Computed values

With GGA-PBEsol, we obtain for Ni$_{3}$RuSi$_{8}$ in Pm$\bar{3}$m (remark: doubtful: it includes the strain energy of another functional's geometry) an E$_{f}$ of -0.4 eV/atom.
With vdW-DF-cx, we obtain for a two-dimensional crystal of HfSeTe in P3m1 (1 ML) (remark: doubtful: it includes the strain energy of another functional's geometry) an E$_{f}$ of -1.0 eV/atom.
Calculations on ordered Sn$_{0.5}$Si$_{0.5}$O$_{2}$ in P$\bar{4}$2$_{1}$m with PBEsol+D3(BJ) (remark: doubtful: it includes the strain energy of another functional's geometry) yield an E$_{f}$ of -2.2 eV/atom.
Calculations on W4Re3 in I4mm with LAK yield an E$_{f}$ of 0.0 eV/atom.
Calculations on TaNbSe$_{3}$ in P2$_{1}$/m with r²SCAN (remark: doubtful: it includes the strain energy of another functional's geometry) yield an E$_{f}$ of -0.9 eV/atom.
Calculations on PbSn3O8 in Cmmm with TPSS (remark: doubtful: it includes the strain energy of another functional's geometry) yield an E$_{f}$ of -1.6 eV/atom.
Calculations on TiCoSi$_{4}$ in Amm2 with MACE-MPA-0 (machine-learned potential) yield an E$_{f}$ of -0.3 eV/atom.
With PET-OMAD-S+D3(BJ) (machine-learned potential), we obtain for a two-dimensional crystal of Hf$_{3}$SSe$_{5}$ in Cm (1 ML) an E$_{f}$ of -1.2 eV/atom.
Calculations on CaCdC2O6 in P21/c with MACE-MPA-0 (machine-learned potential) yield an E$_{f}$ of -2.0 eV/atom.
With r²SCAN, we obtain for a two-dimensional crystal of 1T-platinum diselenide (1 ML) (remark: doubtful: it includes the strain energy of another functional's geometry) an E$_{f}$ of -0.4 eV/atom.
Calculations on Hf$_{3}$VO$_{8}$ in C222 with GGA-PBEsol yield an E$_{f}$ of -3.3 eV/atom.
Calculations on SnGeSi in C2/m with PBE+D3(BJ) (remark: doubtful: it includes the strain energy of another functional's geometry) yield an E$_{f}$ of 0.1 eV/atom.
Calculations on B$_{6}$P$_{5}$As in Cm with GGA-PBEsol yield an E$_{f}$ of -0.4 eV/atom.
Calculations on W2GeSi3 in Amm2 with GGA-PBEsol yield an E$_{f}$ of -0.3 eV/atom.
Calculations on ordered In$_{0.5}$Ga$_{0.5}$Se in Pmn2$_{1}$ with GGA-PBEsol yield an E$_{f}$ of -0.5 eV/atom.
As measured, CdSe (P63mc) has a formation enthalpy of -144.4 kJ/mol (298 K, third-law analysis of optical vapour pressures and published emf data). Calculations on zincblende cadmium selenide in F$\bar{4}$3m with GGA-PBEsol yield an E$_{f}$ of -0.6 eV/atom.
With r²SCAN, we obtain for TiAu$_{4}$ in I4/m (remark: doubtful: it includes the strain energy of another functional's geometry) an E$_{f}$ of -0.3 eV/atom.
Calculations on PdNiSi$_{2}$ in Pmm2 with LDA (remark: doubtful: it includes the strain energy of another functional's geometry) yield an E$_{f}$ of -0.5 eV/atom.
Calculations on Ba$_{2}$TaSnO$_{6}$ in Fm$\bar{3}$m with SevenNet-0 (machine-learned potential) yield an E$_{f}$ of -2.6 eV/atom.
Calculations on ordered MgIn$_{2}$Sb$_{0.75}$As$_{0.25}$ in Cm with PET-OMat-S (machine-learned potential) yield an E$_{f}$ of -0.1 eV/atom.
Calculations on Na$_{2}$LiSn in P6$_{3}$/mmc with LDA (remark: doubtful: it includes the strain energy of another functional's geometry) yield an E$_{f}$ of -0.2 eV/atom.
Calculations on PbSnTe$_{2}$ in R$\bar{3}$m with LDA yield an E$_{f}$ of -0.3 eV/atom.
Experiment gives Ga2O3 (C2/m) a formation enthalpy of -1080 kJ/mol (298 K). With LDA, we obtain for α-gallia an E$_{f}$ of -2.2 eV/atom.
With LDA, we obtain for 2H-niobium diselenide an E$_{f}$ of -0.9 eV/atom.
Calculations on PbHfS$_{3}$ in Pnma with LDA yield an E$_{f}$ of -1.3 eV/atom.
With AM05, we obtain for ordered Ta$_{1.5}$Nb$_{0.5}$VN$_{3}$ in P3 (remark: doubtful: it includes the strain energy of another functional's geometry) an E$_{f}$ of -1.2 eV/atom.
Calculations on a sheet of CdSn3O4 in Amm2 (1 layer) with LDA yield an E$_{f}$ of -1.1 eV/atom.
Calculations on ordered Sn$_{0.25}$Si$_{0.75}$ in I$\bar{4}$2d with GGA-PBEsol yield an E$_{f}$ of 0.2 eV/atom.
With vdW-DF-cx, we obtain for PdPt3Ge2Si2 in Pm (remark: doubtful: it includes the strain energy of another functional's geometry) an E$_{f}$ of -0.5 eV/atom.
With MACE-MPA-0 (machine-learned potential), we obtain for In$_{4}$GaBAl$_{2}$Sb$_{8}$ in Cm an E$_{f}$ of 0.0 eV/atom.
When MgCl2 (R-3m) is measured, the formation enthalpy is -641.7 kJ/mol (298 K, reviewed thermochemical data). With LDA, we obtain for alpha-magnesium dichloride (remark: doubtful: it includes the strain energy of another functional's geometry) an E$_{f}$ of -2.1 eV/atom.
With r2SCAN+rVV10, we obtain for Hf$_{2}$Ti$_{5}$N$_{7}$ in C2/m an E$_{f}$ of -2.0 eV/atom.